DFT results

The (100) surface of strontium trisulfide (P-42_1m, #113) (film thickness 6.7 Å) was studied in HSE06, where its calculated band-gap energy equals 2.55 eV.

Cd5Pb3S2Se2Te4 (Fmmm, #69) was studied in HSE06, where its calculated band-gap energy equals 0.00 eV.

Within PBEsol, LaAuGe2 (P2_1/m, #11) is found to have a calculated band-gap energy of 0.00 eV.

Within r²SCAN, Ta2TiNi3Al18 (C2) is found to have a calculated band-gap energy of 0.00 eV.

A 2D slab of Hf4S7Se (Cm, #8) (1L) was studied in HSE06+D3(BJ), where its calculated band-gap energy equals 1.88 eV.

Within PBEsol, In3Se (C2/m, #12) is found to have a calculated band-gap energy of 0.00 eV.

platinum monoboride (I4/mmm, #139) was studied in HSE06, where its calculated band-gap energy equals 0.00 eV.

Within HISS, the (11-20) surface of La2CoAlO6 (R-3, #148) (film thickness 5.4 Å) is found to have a calculated band-gap energy of 3.60 eV.

Ba4Si2Te5S3 (P1, #1) was studied in HSE06, where its calculated band-gap energy equals 2.61 eV.

The (001) surface of BaCu2Se2 (Pnma) (5.3 Å film) was studied in HSE12s, where its calculated band-gap energy equals 1.48 eV. As measured, bulk BaCu2Se2 (Pnma) has a band gap of 1.8 eV (powder, 295 K, diffuse reflectance).

The (11-20) surface of Y2PtTe (R-3m, #166) (film thickness 8.2 Å) was studied in PBEsol, where its calculated band-gap energy equals 0.00 eV.

Within HSE06, the (10-10) surface of Zr2Ga (P6_3/mmc, #194) (film thickness 4.2 Å) is found to have a calculated band-gap energy of 0.00 eV. In experiments on bulk Zr2Ga (C16, I4/mcm), the band gap is 0 eV (a metal, no gap).

Within HSE06, the (100) surface of Pd8CuIn2 (C2/m, #12) (film thickness 13.3 Å) is found to have a calculated band-gap energy of 0.00 eV.

The (11-20) surface of Hf3TiAs4 (P3m1, #156) (film thickness 3.7 Å) was studied in HSE06, where its calculated band-gap energy equals 0.00 eV.

Within HISS, Ca3SO5 (Imm2, #44) is found to have a calculated band-gap energy of 4.23 eV.

Within r²SCAN, the (001) surface of wolframite-type gallium orthotantalate (film thickness 5.0 Å) is found to have a calculated band-gap energy of 3.42 eV. As measured, bulk GaTaO4 (P2/c) has a band gap of 4.61 eV (powder, diffuse reflectance).

A (110)-oriented slab of RhPt2Al3 (approximately 8 Å thick) was studied in r²SCAN, where its calculated band-gap energy equals 0.00 eV.

The (100) surface of BaPd2Ga (Pmmn, #59) (film thickness 8.7 Å) was studied in HSE06, where its calculated band-gap energy equals 0.00 eV.

Within HSE06, Ca4H3F5 (Pm, #6) is found to have a calculated band-gap energy of 5.88 eV.

Within HSE06+D3, cadmium diiodide (C2/m, #12) is found to have a calculated band-gap energy of 3.30 eV. Experimentally, CdI2 (phase not stated) has a band gap of 3.1 eV (bulk).

Within PBEsol, the (100) surface of orthorhombic perovskite neodymium scandium oxide (film thickness 5.7 Å) (remark: doubtful: the run may have ended in a false, metastable or unconverged electronic or spin state) is found to have a calculated band-gap energy of 0.30 eV. When NdScO3 (Pnma) is measured, the optical gap is 5.52 eV (extrapolated as a direct edge, at an unstated temperature, by spectroscopic ellipsometry, on a film).

Within PBEsol, CaLaS2 (P4/mmm) is found to have a calculated band-gap energy of 0.00 eV.

Within HSE06, the (11-20) surface of Au2AgCuIn (R3m, #160) (film thickness 4.5 Å) is found to have a calculated band-gap energy of 0.00 eV.

Within PBEsol+DMFT, the (100) surface of tetragonal MnRh2Sb (film thickness 4.1 Å) is found to have a calculated band-gap energy of 0.00 eV.

The (11-20) surface of yttrium(II) oxide (R-3m, #166) (film thickness 10.7 Å) was studied in LDA, where its calculated band-gap energy equals 0.00 eV.

Within HISS, the (110) surface of LiNi2Si (Fm-3m, #225) (film thickness 9.7 Å) is found to have a calculated band-gap energy of 0.00 eV.

Within HSE06, a (010)-oriented slab of Ca2VO4 (approximately 14 Å thick, indexed in the ordered unit cell, with Sr on the outermost Ca sites) is found to have a calculated band-gap energy of 2.54 eV.

Within r²SCAN, a (101) film of Ca3La4 (about 11 Å thick ({771} on the underlying cubic axes), with Sr for the outermost Ca) is found to have a calculated band-gap energy of 0.00 eV.

The (110) surface of Zr2NbAu (P4/mmm, #123) (film thickness 4.8 Å) was studied in r²SCAN, where its calculated band-gap energy equals 0.00 eV.

Within r²SCAN, the (101) surface of Zr4GaSi (P4/mcc) (8.3 Å film) is found to have a calculated band-gap energy of 0.00 eV.

Within HISS, the (010) surface of Sr2GeO4 (Fddd) (5.2 Å film) is found to have a calculated band-gap energy of 5.03 eV.

Within HSE12, the (010) surface of InGaN2 (Pmc2_1, #26) (film thickness 11.6 Å) is found to have a calculated band-gap energy of 1.86 eV. When In0.5Ga0.5N (alloy, wurtzite, P63mc) is measured, the band gap is 1.75 eV (film, 295 K, optical absorption).